Simulation summary

Compound; Space group; System; Functional; Remark; Result; observed
Ti₃Ta₂Rh₄Cu; P4mm; -; DFT (PBEsol); -; theoretical band gap 0.00 eV; -
AlN; P63/mmc; started as NiAs type; DFT (PBE); -; E_form -1.08 eV atom⁻¹; AlN (wurtzite, P63mc): formation enthalpy -318.4 kJ/mol, or -1.65 eV/atom (300 K)
Au2Se3; Fdd2; -; SevenNet-0 (machine-learned potential); "doubtful: it relaxed to a cell whose proportions differ from the given one's by over 8%; without LO-TO splitting"; highest Γ-point phonon frequency 183 cm⁻¹; -
rock-salt zirconium nitride; Fm3̄m; -; DFT (PBE); -; c44 117.2 GPa; C44 138 GPa (295 K, neutron scattering)
SnPb2SiGe4; Amm2; -0.75% biaxial strain in the (010) plane; LAK; doubtful: the average over energy may be far from the value at the Fermi level itself, and can even change the other way; electronic density of states near the Fermi level (within about 0.2 eV) 0.051 states/eV per atom; -
Sn₂GaNbO₆; P4/mmm; -; SevenNet-l3i5 (machine-learned potential); without LO-TO splitting; highest Γ-point phonon frequency 707 cm⁻¹; -
B2 MgY; Pm3̄m; relaxed from Pmma; r2SCAN meta-GGA; -; mean atomic volume 27.8 Å^3/atom; volume 27.65 Å³/atom (diffraction)
BaSrHf2O6; P4/mmm; +1% uniaxial strain along [001]; DFT (PBE); -; "E(ε) − E(0) 1.196 meV/atom; uniaxial tensile stress (negative in compression) 2.815 GPa"; -
TaSi₄C₃Ge₂; P3m1; -; rVV10; -; mean atomic volume 14.7 Å^3/atom; -
ordered Mg₀.₅Zn₀.₅Se; Cm; uniaxial strain ∥ [001]: +1.2%; HSE06@PBE; -; theoretical band gap 2.80 eV; -
AuAlS2; P63/mmc; -; PBEsol+D3; -; E_form -0.82 eV atom⁻¹; -
MoSeTe; P6₃mc; -; PBE+D3(BJ); -; mean atomic volume 21.8 Å^3/atom; -